First-principles data

With r2SCAN, we obtain for Gd2AsO2 (I4/mmm) a total magnetic moment per atom of 2.80 μB per atom.

With r2SCAN, we obtain for vanadium monoselenide (P63/mmc) (remark: not the ground state) a V/N of 19.3 Å^3/atom. Experimentally, it has a volume of 16.59 Å³/atom (diffraction).

With r2SCAN, we obtain for wolframite-type MgWO4 (P2/c) (+1.6% biaxial strain in the (001) plane) a computed electronic band gap of 3.78 eV. As measured, unstrained MgWO4 (P2/c) has a band gap of 4.95 eV (77 K, excitation threshold of thermally stimulated luminescence).

Calculations on TlHgAs3O6 (R3) with HSE06 yield a computed minimum direct band gap of 3.241 eV.